DFT results

[SCAN] Sn2Co in I4/mcm: average DOS within approximately ±0.2 eV of the Fermi level = 0.445 states/eV per atom
[MACE-MPA-0+D3(BJ) (machine-learned potential)] cubic ZnS: volume = 19.5 Å3/atom [observed: volume = 19.09 Å³/atom (diffraction)]